DFT results

Formula & Symmetry & Case & Method & Result & experiment \\
\hline
cobaltous chloride & #12 & fixed MnCl2 cell & optB88-vdW & largest spin moment on one atom 2.496 μB & unstrained CoCl2 (R-3m): ordered moment = 3 μB (for Co, neutron diffraction) \\
ordered Al0.5In0.5N & #8 & (001) plane strained biaxially by +1.5%, remaining dimensions unchanged & vdW-DF2 & hole mass (harmonic mean over directions) 0.423 m_e & - \\